Calculated properties

When ZrSn$_{3}$S$_{8}$ in R$\bar{3}$m, no. 166 (under uniaxial strain of +1.6% in the [0001] direction, other dimensions fixed) is calculated with WC, the m$_{e}$* is 0.54 m0. When MnNbO$_{4}$ in Cmmm, no. 65 is calculated with DFT (PBE) (remark: not the ground state; doubtful: it includes the strain energy of another functional's geometry), the formation energy from the elements is -2.25 eV/atom. When antiperovskite MgCo$_{3}$C is calculated with MACE-MPA-0 (machine-learned potential), the polycrystalline longitudinal elastic wave velocity v$_{l}$ is 6.426 km/s, the transverse acoustic velocity v$_{T}$ in polycrystalline form is 3.468 km/s and the Debye temperature derived from elastic moduli is 522.6 K. When an ultrathin sheet of PbO (under an in-plane biaxial strain of +1.5%) is calculated with LDA (VWN), the theoretical lowest direct band-gap energy E$_{dir}$ is 2.248 eV. We ran GFN1-xTB (tight binding) on SiC in I$\bar{4}$m2, no. 119 ((001) plane strained biaxially by -1%) and found that its volume per atom is 11.4 Å³/atom. When unstrained SiC (51-layer polytype, R3m) is measured, the volume is 10.34 Å³/atom (diffraction). When NbZrSi$_{2}$O$_{8}$ in I$\bar{4}$m2, no. 119 is calculated with TPSS (remark: doubtful), the density of states N(E) averaged over approximately E$_{F}$ ± 0.4 eV is 0.228 states/eV per atom. When HfWO$_{5}$ in I4mm, no. 107 (at 6 GPa) is calculated with DFT (PBE), the volume per atom is 18.8 Å³/atom. We ran WC on ScInN2 in R-3m and found that its formation energy from the elements is -1.13 eV/atom. When Ge5SnN8 in Pm is calculated with DFT (PBEsol), the m$_{e}$* is 0.21 m0. We ran PBE+D3(BJ) on HfSn2S6 in C2/m (at 6 GPa) (remark: doubtful: the gap is so narrow that the bands may be crossed or inverted) and found that its theoretical lowest direct band-gap energy E$_{dir}$ is 0.609 eV. When NaLa2FeO6 in R-3 is calculated with LAK, the magnetization M is 0.30 Bohr magnetons per atom. We ran optB86b-vdW on C36 TiCo$_{2}$ and found that its magnetization M is 0.13 Bohr magnetons per atom. When Ti$_{6}$GaBSb in P$\bar{6}$, no. 174 is calculated with SevenNet-0 (machine-learned potential), the elastic stiffness c44 is 54.30 GPa, the isotropic Poisson ratio (VRH) is 0.358, the polycrystalline longitudinal elastic wave velocity v$_{l}$ is 5.847 km/s, the transverse acoustic velocity v$_{T}$ in polycrystalline form is 2.747 km/s and the Debye temperature derived from elastic moduli is 364.7 K. We ran DFT (PBE) on Co$_{2}$IrNiAs$_{2}$ in P$\bar{6}$2m, no. 189 ((0001) plane strained biaxially by -1%) and found that its strain component in the direction normal to (0001) is 1.996 %. When ordered Ge$_{0.5}$Si$_{0.5}$O$_{2}$ in C2, no. 5 (C2 ordered phase, 12% dissimilar pairs) is calculated with DFT (PBE) (remark: doubtful: the cells may differ in a second way, such as a distortion that only some of them made, so their differences needn't come from the stated change), the volume per atom is 16.3 Å³/atom. When Ta$_{3}$C$_{2}$Si in P6$_{3}$/mmc, no. 194 ((0001) plane strained biaxially by -0.5%) is calculated with DFT (r2SCAN), the volume per atom is 12.7 Å³/atom.